* YSc2Al2N5 in R3m: PBE (remark: doubtful: it includes the strain energy of another functional's geometry) formation energy -1.44 eV atom⁻¹
* GeFe2O4 in I-42m: PBE (remark: not the ground state) formation energy -1.15 eV atom⁻¹
* kesterite Ag2ZnSiSe4: r²SCAN+D3(BJ) (remark: doubtful: it includes the strain energy of another functional's geometry) formation energy -0.45 eV atom⁻¹
* Zn5S3SeTe in R3m: PBEsol+D3(BJ) (remark: doubtful: it includes the strain energy of another functional's geometry) formation energy -0.63 eV atom⁻¹
* InB3N4 in Imm2: rVV10 formation energy -0.11 eV atom⁻¹
* PtHg4 in Im-3m: PBEsol formation energy -0.14 eV atom⁻¹ [experimental value: formation enthalpy = -82 kJ/mol (quoted)]
* HfOsSi in P-62m: LDA formation energy -0.89 eV atom⁻¹
* ordered Zr0.125Ti0.875Si in Pmmm: LAK (remark: doubtful: it includes the strain energy of another functional's geometry) formation energy -0.41 eV atom⁻¹
* ordered Hf0.25Ti0.75O2 in Pm: LAK (remark: doubtful: it includes the strain energy of another functional's geometry) formation energy -3.42 eV atom⁻¹
* ordered Ga0.5Al0.5Sb in P-4m2: MACE-MPA-0+D3(BJ) (machine-learned potential) formation energy -0.10 eV atom⁻¹
* SrZrO3 (strontium zirconium oxide) in P4mm: r2SCAN formation energy -3.60 eV atom⁻¹ [experimental value: SrZrO3 (Pnma): formation enthalpy = -1767.3 kJ/mol (298 K)]
* YAlN2 in R-3m: LDA formation energy -1.68 eV atom⁻¹